DFT results

Task: estimate the r²SCAN result for the Nb-Mo-Ru compound Nb2MoRu9 (P-3m1).
Answer: lowest optical phonon at the zone centre (negative if imaginary) 99.58 cm⁻¹

Q: What does PET-OMat-S+D3(BJ) (machine-learned potential) give for Li3WO3F3 (R3) (remark: without LO-TO splitting)?
A: The highest zone-center phonon frequency is 890 cm-1.

Task: estimate the HSE06+D3(BJ) result for ordered ZrS0.5Se1.5 (C2/m).
Answer: calculated smallest direct gap 1.032 eV

Task: estimate the HSE result for ordered Cs0.5Rb0.5Al0.5In0.5O2 (P2/m).
Answer: calculated band gap 3.95 eV

Task: estimate the r²SCAN result for monoclinic disilver carbonate ((010)-plane biaxial strain: +1.5%, cell clamped out of plane).
Answer: mean distance to the nearest neighbour 1.602 Å, shortest distance from O to its first shell of neighbours 1.285 Å and longest distance from O to its first shell of neighbours 1.299 Å

Q: What does r²SCAN give for Hf2Ti2CN3 (Pmmm)?
A: The formation energy is -1.72 eV/atom.

Task: estimate the SCAN result for the Fe-Ga compound Fe3Ga (Immm) (uniaxial strain ε = -1% along [010]).
Answer: calculated band gap 0.00 eV

Q: What does r2SCAN+D3(BJ) give for zinc thorium bromide (ZnThBr6) (C2/m)?
A: The hole mass (harmonic mean over directions) is 1.569 m_e.

Task: estimate the HISS+SOC result for Ir3Ni3Ge2Si (P-62m).
Answer: density of states within about 0.2 eV of the Fermi level 0.352 states/eV per atom

Q: What does GGA-PBEsol give for the Nb-Co-Ni compound Nb2Co5Ni (Cmmm)?
A: The net magnetic moment is 0.41 μB/atom.

Task: estimate the PBEsol on HSE06 bands + spin-orbit coupling result for gallium aluminum phosphide (GaAl2P3) (I-4m2).
Answer: electron mobility at 300 K (mean over directions) 437.0 cm²/(V s), electron mobility at 300 K (in the basal plane) 411.4 cm²/(V s), electron mobility at 300 K (along c) 488.3 cm²/(V s), electron mobility at 300 K (along the stress) 488.3 cm²/(V s), electron mobility at 300 K (across the stress, on average) 411.4 cm²/(V s) and hole mobility at 300 K (mean over directions) 135.8 cm²/(V s)

Task: estimate the HISS+SOC result for ordered Mg1.5Zn0.5CuSi (P3m1) (with the lattice vectors of Mg3Ir2ZnSi2).
Answer: calculated band gap 0.00 eV

Task: estimate the GGA-PBEsol result for ordered CuGa0.5Al0.5Se0.5S1.5 (P1).
Answer: hole mass (harmonic mean over directions) 0.406 m_e, shear modulus (Hill average) 35.23 GPa, Young's modulus (Hill average) 92.82 GPa, Poisson's ratio (Hill average) 0.318 and longitudinal speed of sound in a polycrystal 5.484 km/s

Q: What does PET-OMat-S (machine-learned potential) give for Sr2CuZn (R3m)?
A: The lowest optical phonon at the zone centre (negative if imaginary) is 70.00 cm⁻¹.

Q: What does HISS give for the Ti-Rh-In compound TiRh2In (Fm-3m)?
A: The lowest optical phonon at the zone centre (negative if imaginary) is 150.5 cm⁻¹.

Q: What does r2SCAN0 give for ordered In0.5Ga0.25Al0.25As (P-4m2) (with the lattice vectors of In2GaAlSb4)?
A: The calculated smallest direct gap is 0.664 eV.

Experimentally, ZnMoO4 (P-1) has a volume of 14.27 Å³/atom (diffraction).
Q: What does PET-MAD-S 1.6 (machine-learned potential) give for monoclinic zinc molybdenum oxide?
A: The volume is 10.9 Å³/atom.

Task: estimate the r²SCAN result for the Rh-Ag-Zn compound Rh2AgZn3 (Cmmm).
Answer: formation energy -0.37 eV/atom

Task: estimate the GGA-PBEsol result for chalcopyrite CuBSe2 (uniaxial strain ε = +3% along [110]) (remark: without LO-TO splitting).
Answer: highest zone-center phonon frequency 587 cm-1

Q: What does HSE give for PrNiSi (P4/nmm)?
A: The calculated band gap is 0.00 eV.

Q: What does GGA-PBEsol give for LaInAl3 (I4mm)?
A: The density of states within about 0.2 eV of the Fermi level is 0.513 states/eV per atom, the Drude plasma energy (mean over directions) is 4.956 eV, the Drude plasma energy (in the basal plane) is 4.763 eV, the Drude plasma energy (along c) is 5.321 eV, the resistivity times mean free path, ρλ (mean over directions) is 13.41 10⁻¹⁶ Ω m² and the resistivity times mean free path, ρλ (in the basal plane) is 14.85 10⁻¹⁶ Ω m².

Task: estimate the GGA-PBEsol result for yttrium scandium indium nitride (YSc2In2N5) (Cm).
Answer: static dielectric constant 50.6

Q: What does GGA-PBEsol give for Sr2ScPO6 (Fm-3m) (remark: without LO-TO splitting)?
A: The highest zone-center phonon frequency is 824 cm-1.

Q: What does MACE-MPA-0 (machine-learned potential) give for ordered Rb0.5K0.5PbSb (P4mm) (remark: without LO-TO splitting)?
A: The highest zone-center phonon frequency is 96 cm-1.

Q: What does HSE give for TaMoSi4C6 (P3m1)?
A: The volume is 11.3 Å³/atom.

Task: estimate the HSE06+D3(BJ) result for ordered P2Se0.5S0.5 (P-1).
Answer: calculated band gap 0.64 eV

Q: What does LMBJ give for rubidium thallium fluoride (Rb4TlF5) (I4) (remark: doubtful)?
A: The mean electron effective mass is 1.44 m_e.

Task: estimate the GGA-PBEsol result for HfTi2SiC4 (P3m1).
Answer: formation energy -0.16 eV/atom

Q: What does r2SCAN+SOC give for ordered Ti2P0.5As0.5Bi (P2/m)?
A: The density of states within about 0.2 eV of the Fermi level is 0.607 states/eV per atom.

Measurements on Al0.2Ga0.8Sb (alloy, F-43m) find a band gap of 0.94 eV (300 K, cast ingot, p-type 8.6e17 to 2.8e18 cm-3, optical).
Q: What does GGA-PBEsol give for Ga4AlSb5 (I-4)?
A: The calculated band gap is 0.30 eV.

Q: What does SevenNet-0 (machine-learned potential) give for the Zr-Cu-In compound Zr4Cu3In (P4/mmm)?
A: The volume is 18.9 Å³/atom.

Task: estimate the r2SCAN+D3(BJ) result for sulfurous anhydride (SO2) (P2_12_12_1) (P = 4 GPa).
Answer: longest distance from O to its first shell of neighbours 1.449 Å and change in volume -19.40 %